Calculated properties

DFT-HSE06 run on hafnium niobium carbide (HfNbC₂) [#187] finished: computed band gap = 0.0 eV
DFT-PBEsol run on PbSe [R-3m] finished: volume = 28 Å³ per atom [experiment: PbSe (Fm-3m): volume 28.67 Å³/atom (298 K, diffraction)]
SOGGA run on HgZn4Te5 [P3m1] finished: mean electron mass = 0.06 electron masses
DFT (LDA) run on zirconium bismuth antimonide (Zr₂BiSb) [#160] finished: density of states within about 0.2 eV of the Fermi level = 0.325 states/eV per atom, mean Fermi velocity = 2.970 10⁵ m/s